crystal	symmetry	case	functional	remark	calculated E_gap [eV]	measured
rutile-type osmium dioxide	-	-	r²SCAN	-	0.00	-
B1 germanium carbide	-	(001) facet, d_slab = 10.9 Å	r²SCAN	-	0.00	-
InGaZnO4 (IGZO)	R3m, no. 160	(11-20) facet, d_slab = 8.4 Å	PBE+D3	-	1.37	bulk InGaZnO4 (phase not stated): band gap 3.4 eV
ordered Mg0.5Cd0.5Se	R-3m, no. 166	(11-20) facet, d_slab = 3.9 Å	GGA-PBE	-	1.27	-
In4Te2SeS	Pm	sheet, 2 layers	PBE+D3(BJ)	-	0.95	-
ordered In0.5Al0.5Se	-	sheet	r²SCAN	-	1.89	-
CdHgZnTe3	Imm2	-	HSE06@PBE	-	0.96	-
C2 Pb1 Si1	R3m, no. 160	(11-20) facet, d_slab = 6.8 Å	HSE06@PBE	doubtful: the step to a band edge, which was taken from another method's bands, may not hold here	0.44	-
As2Se3 (arsenic selenide)	-	sheet	RPBE+D3	-	1.41	-
Co1 Fe2 Ni1	Cm, no. 8	(010) facet, d_slab = 7.5 Å	GGA-PBE	-	0.00	-
orthorhombic GeS	Pnma	sheet, 3 layers	LDA	-	1.27	GeS (Pnma): band gap 1.6 eV (nanostructure, 60 layers, absorption edge)
FeAl (iron monoaluminide)	Pm-3m, no. 221	(110) facet, d_slab = 6.1 Å	GGA-PBEsol	-	0.00	bulk FeAl (Pm-3m): band gap 0 eV (metallic, no gap)